SnI2O6F2 (P21): calculated and measured properties

Band gap
- calculated, HISS: 5.79 eV
- calculated, HSE06+D3: 5.01 eV
- calculated, r²SCAN+rVV10: 4.01 eV
- calculated, r²SCAN+SOC: 4.04 eV
- calculated, TM: 3.75 eV
- calculated, r²SCAN+D3(BJ): 4.03 eV
- calculated, optB88-vdW: 3.48 eV
- calculated, rVV10: 3.07 eV
- calculated, HSE06: 4.97 eV
- expt.: 4.08 eV

Volume
- calculated, r²SCAN+rVV10: 14.45 Å³/atom
- calculated, CHGNet 0.3.0+D3(BJ) (machine-learned potential): 14.81 Å³/atom
- calculated, HSE06+D3: 14.91 Å³/atom
- calculated, r²SCAN+D3(BJ): 14.65 Å³/atom
- calculated, rVV10: 15.04 Å³/atom
- expt.: 14.82 Å³/atom (293 K, diffraction)